First-principles data

Calculations on Al5Mg2 (I4/mmm, tetragonal) (-2.4% uniaxial strain along [110]) with MEAM (force field) yield an elastic strain energy of 1.770 meV/atom and a uniaxial stress (+ tensile, − compressive) of -1.280 GPa.
With LDA, we obtain for Ge3HfO9Sn2 (P4mm, tetragonal) an electron effective mass m* of 0.52 m_0.
With PBEsol, we obtain for InGaAsN (I212121) a lattice constant a of 5.206 angstrom, a lattice parameter b of 5.410 angstrom, a c lattice constant of 10.44 angstrom, a ρ of 6.176 g/cc and an average nearest-neighbor distance of 2.160 angstrom.
Calculations on As3NSi3 (P63/m, hexagonal) (-1.5% biaxial strain in the (0001) plane) with HSE06@PBE yield a calculated minimum direct band gap of 1.757 eV.
Calculations on NbTa (Cmmm, orthorhombic) (on the lattice of TaMo) with PBEsol yield an incompressibility of 254 GPa.
Experiment gives Al0.5In0.5N (alloy, wurtzite, P63mc) an optical gap of 2.56 eV (film, sputtered on sapphire, degenerate n-type 10^20-10^21 cm-3, Burstein-Moss shifted). Calculations on AlInN2 (Pm, monoclinic) (on the lattice of ScInN2) with MS2 yield a calculated energy gap of 0.78 eV.
With PBEsol, we obtain for Cd2SSe (P3m1, trigonal) (+0.75% biaxial strain in the (0001) plane) an εzz (z normal to the (0001) plane) of -0.699 %.
Calculations on Al2GaInN4 (Pm, monoclinic) with GW (G0W0@PBE) yield a calculated energy gap of 2.69 eV.
With r2SCAN, we obtain for Y4Sb2S3 (P-43m) (remark: doubtful: the gap is so narrow that the bands may be inverted) an electron effective mass m* of 0.13 m_0.
With PBE, we obtain for Au2GeSiSr2 (Pmm2, orthorhombic) (remark: doubtful: it includes the strain energy of another functional's geometry) a formation enthalpy of -0.65 eV per atom.
With PBEsol, we obtain for Ca3Mg3N4 (P2/m) a calculated minimum direct band gap of 0.410 eV.
With LAK, we obtain for InN4Sc3 (Pm-3m, cubic) an incompressibility of 202 GPa.
With AM05, we obtain for Au3Cd (Pm-3m, cubic) (at 6 GPa) (remark: without LO-TO splitting) a highest phonon wavenumber at q = 0 (without LO–TO splitting) of 164 1/cm.
With PBE, we obtain for KLaZrTiO6 (P2/m) (at 6 GPa) a calculated energy gap of 2.17 eV.
In the lab, In0.5Ga0.5N (alloy, wurtzite, P63mc) shows a band gap of 1.75 eV (film, 295 K, optical absorption). Calculations on GaInN2 (P3m1, trigonal) (-1.5% uniaxial strain along [11-20]) with HSE06@PBE yield a calculated minimum direct band gap of 1.313 eV.
In experiments on Ti (P63/mmc), the shear modulus is 46 GPa (ultrasonic pulse-echo), the Young's modulus is 116 GPa (hcp), the C11 is 162.4 GPa (single crystal, 300 K), the C12 is 92 GPa (hcp alpha, single crystal, ultrasonic), the C13 is 69 GPa (α, hexagonal close-packed, single crystal, 298 K, adiabatic) and the C33 is 180.7 GPa (single crystal). Calculations on hcp titanium with SevenNet-l3i5 (machine-learned potential) yield an arithmetic mean of the Voigt and Reuss shear moduli of 17.01 GPa, a Young's modulus (Voigt–Reuss–Hill average) of 48.70 GPa, a second-order elastic constant C11 of 134.7 GPa, a second-order elastic constant C12 of 110.6 GPa, a second-order elastic constant C13 of 107.5 GPa and a second-order elastic constant C33 of 143.4 GPa.
With r2SCAN, we obtain for a 2D form of HfS3Se3W2 (remark: doubtful) an electron affinity (EA) of 5.39 eV.
With PET-OMat-S (machine-learned potential), we obtain for CuPt-ordered InGaSb2 (R3m) (-2% uniaxial strain along [11-20]) a V/N of 33.0 A^3/atom.
With PBEsol, we obtain for Nb6AlSb (Pm-3) a V/N of 17.5 A^3/atom.
Calculations on tantalum nitride (Fm-3m, cubic) (on the lattice of VN) with optB86b-vdW yield a D(E) averaged from about 0.2 eV below to about 0.2 eV above EF of 0.309 states/eV per atom and an average Fermi velocity of 12.06 10⁵ m/s.
With HSE06, we obtain for BAl3N4 (P-43m) a calculated minimum direct band gap of 4.634 eV.
With PBE, we obtain for lithium hexafluorotitanate (P42/mnm, tetragonal) (-1.5% uniaxial strain along [100], other dimensions held) a frequency of the lowest Γ-point optical mode (negative values denote imaginary frequencies) of 76.26 1/cm, a ⟨ε∞⟩ of 2.442 and a direction-averaged n(0) of 1.562.
With EAM (force field), we obtain for CoTi (Pm-3m, cubic) (at 8 GPa) a V/N of 13.4 A^3/atom.
Calculations on AlAs2In5P4 (P3m1, trigonal) (-1% biaxial strain in the (0001) plane) with r2SCAN yield a calculated energy gap of 0.92 eV.